DFT results

formula  symmetry  system  expt.  functional  remark  result
Al₄Cu₃Ni  Pmmm, No. 47  uniaxially strained by +1.2% along [100]  -  GGA-PBEsol  doubtful  energy relative to the unstrained cell 0.698 meV/atom
hcp Ni  P63/mmc  +1.5% biaxial strain in the (0001) plane  unstrained Ni (Fm-3m): ordered moment = 0.62 μB (for Ni, neutron scattering)  GGA-PBE  -  density of states within about 0.2 eV of the Fermi level 2.040 states/eV per atom; spin polarisation near the Fermi level -83.70 %; largest spin moment on one atom 0.696 μB
Sn₂PtY  P4/mmm, No. 123  -  -  GGA-PBE  -  bulk modulus 86 GPa
Mo₃TaC₄  Pm3̄m, No. 221  -  -  GGA-PBEsol  -  shear modulus (Hill average) 191.6 GPa; Young's modulus (Hill average) 487.1 GPa; elastic constant C12 162.2 GPa; elastic constant C44 144.8 GPa